r²SCAN+rVV10 gives BiCuP₂Se₆ (space group #163) a calculated direct gap E_g^dir of 0.99 eV and a calculated electronic band gap E_g with SOC included of 0.71 eV. Experiment gives it a band gap of 1.2 eV (powder, 295 K, diffuse reflectance).

r2SCAN meta-GGA predicts that F₆PdZn (space group #148) has a calculated direct gap E_g^dir of 2.16 eV.

r²SCAN+rVV10 predicts that Cl₈Cu₂NaPa (space group #2) has a calculated direct gap E_g^dir of 0.69 eV and a calculated electronic band gap E_g with SOC included of 0.53 eV.

r2SCAN meta-GGA predicts that melilite-type Ca₂Ge₂O₇Zn has a calculated direct gap E_g^dir of 3.69 eV.

r²SCAN+U gives ZnV2O4 (space group I41/a) a calculated direct gap E_g^dir of 1.51 eV.

r2SCAN meta-GGA gives As₂CuGa₃Se₂ (space group #115) a calculated direct gap E_g^dir of 0.30 eV.

r2SCAN meta-GGA predicts that Ag₂MgSSe₃Si (space group #8) has a calculated direct gap E_g^dir of 1.44 eV.

r2SCAN meta-GGA predicts that ordered MgSiAs₁.₅P₀.₅ (space group #5) has a calculated direct gap E_g^dir of 1.53 eV.

r²SCAN+rVV10 gives BaCl₅Pt (space group #15) a calculated direct gap E_g^dir of 0.45 eV.

r²SCAN+rVV10 gives GaPoBr (space group P21/c) a calculated direct gap E_g^dir of 1.82 eV and a calculated electronic band gap E_g with SOC included of 1.25 eV.

r2SCAN meta-GGA predicts that CuF₄Sr (space group #140) has a calculated direct gap E_g^dir of 2.57 eV.

r²SCAN+rVV10 gives Au₂CuInO₆ (space group #15) a calculated direct gap E_g^dir of 0.97 eV and a calculated electronic band gap E_g with SOC included of 0.72 eV.

r2SCAN meta-GGA predicts that delafossite AgAlO₂ (space group #166) has a calculated direct gap E_g^dir of 3.37 eV.

r²SCAN+U gives B₆BiFeO₁₈Sr₆ (space group #148) a calculated direct gap E_g^dir of 2.42 eV and a calculated electronic band gap E_g with SOC included of 2.34 eV.

r2SCAN meta-GGA predicts that LaO₃Y (space group #73) has a calculated direct gap E_g^dir of 4.22 eV.

r2SCAN meta-GGA gives CuLa₄O₇ (space group #12) a calculated direct gap E_g^dir of 1.16 eV.

r2SCAN meta-GGA predicts that clinopyroxene ZnSiO3 (space group C2/c) has a calculated direct gap E_g^dir of 4.34 eV.

r²SCAN+rVV10 predicts that CuInTe₂ (space group #122) has a calculated direct gap E_g^dir of 0.46 eV and a calculated electronic band gap E_g with SOC included of 0.28 eV. As measured, it has a band gap of 0.95 eV (chalcopyrite, 298 K) and a band gap of 1.06 eV.

r2SCAN meta-GGA gives Ca₂CuP₃Zn₂ (space group #194) a calculated direct gap E_g^dir of 0.74 eV.

r²SCAN+rVV10 gives C₁₄H₆Ag₂N₂NiO₁₀ (space group #2) a calculated direct gap E_g^dir of 2.21 eV.

r²SCAN+rVV10 predicts that H₃KS₂ (space group #36) has a calculated direct gap E_g^dir of 4.14 eV.

r²SCAN+U predicts that CaMnO₃ (space group #62) has a calculated direct gap E_g^dir of 1.61 eV. Experimentally, it has an optical gap of 1.55 eV (at room temperature, from the onset of optical conductivity).

r²SCAN+U gives Ba₃Mn₂O₈ (space group #166) a calculated direct gap E_g^dir of 2.16 eV.

r²SCAN+rVV10 predicts that rhombohedral Bi2Se3 (space group R-3m) has a calculated direct gap E_g^dir of 0.61 eV and a calculated electronic band gap E_g with SOC included of 0.00 eV. In experiments on it, the band gap is 0.2 eV (trigonal layered, optical measurement) and the band gap is 0.27 eV (tetradymite, 298 K).

r2SCAN meta-GGA predicts that Sr4Nb2O9 (space group C2/c) has a calculated direct gap E_g^dir of 3.42 eV.

r2SCAN meta-GGA predicts that O₆Pm₃Sm (space group #148) (remark: 4f levels left out) has a calculated direct gap E_g^dir of 4.28 eV.

r2SCAN meta-GGA predicts that Gd₄O₁₂Zr₃ (space group #2) has a calculated direct gap E_g^dir of 4.50 eV.

r²SCAN+rVV10 predicts that Cl₃I₄SSb₃ (space group #156) has a calculated direct gap E_g^dir of 2.17 eV and a calculated electronic band gap E_g with SOC included of 1.55 eV.

r2SCAN meta-GGA predicts that Ba₃CuO₉Ru₂ (space group #11) has a calculated direct gap E_g^dir of 1.02 eV.

HSE06 hybrid DFT gives a configurationally random alloy of BaAgSb₀.₅P₀.₅ (space group #194) a calculated direct gap E_g^dir of 1.06 eV and a calculated band-gap bowing of -0.13 eV.

r²SCAN+rVV10 predicts that AsGeNaS₄ (space group #63) has a calculated direct gap E_g^dir of 1.08 eV.

r2SCAN meta-GGA predicts that Ca₄N₄Ti (space group #2) has a calculated direct gap E_g^dir of 2.06 eV.